According to r2SCAN meta-GGA, Cu5GaO4 (No. 11) has a cell volume per atom of 11 Å3/atom. At the r2SCAN meta-GGA level, BaSrGa2Se5 (No. 15) shows a cell volume per atom of 29 Å3/atom. At the r2SCAN meta-GGA level, CsNa2YBi2 (No. 59) shows a cell volume per atom of 38 Å3/atom. At the r2SCAN meta-GGA level, Mn2FeSe3 (No. 129) shows a cell volume per atom of 20 Å3/atom. At the r2SCAN meta-GGA level, Zn3GeO5 (No. 9) shows a cell volume per atom of 13 Å3/atom. At the r²SCAN+U level, Mg2MnVO4 (R-3m) shows a cell volume per atom of 10 Å3/atom. According to r2SCAN meta-GGA, CsPtGe (No. 64) has a cell volume per atom of 33 Å3/atom. According to r2SCAN meta-GGA, AgNiPd3Se4 (No. 4) has a cell volume per atom of 18 Å3/atom. According to r²SCAN+rVV10, ZnAl2GeSe6 (No. 18) has a cell volume per atom of 25 Å3/atom. As measured, CuMn2O4 (Fd-3m) has a volume of 10.25 Å³/atom (diffraction). At the r²SCAN+U level, CuMn2O4 (copper manganite) (No. 2) shows a cell volume per atom of 11 Å3/atom. At the r²SCAN+rVV10 level, CrVTe4 (No. 31) shows a cell volume per atom of 26 Å3/atom. Experimentally, SiP2O7 (P21/c) has a volume of 11.01 Å³/atom (diffraction). At the r2SCAN meta-GGA level, SiP2O7 (silicon pyrophosphate) (No. 148) shows a cell volume per atom of 12 Å3/atom. According to r2SCAN meta-GGA, BaTi2Se5 (No. 2) has a cell volume per atom of 28 Å3/atom. According to r2SCAN meta-GGA, Nb5N2 (P-1) has a cell volume per atom of 14 Å3/atom. According to r2SCAN meta-GGA, YCoHfN3 (No. 160) has a cell volume per atom of 13 Å3/atom. According to r2SCAN meta-GGA, CaOs2O6 (No. 62) has a cell volume per atom of 12 Å3/atom.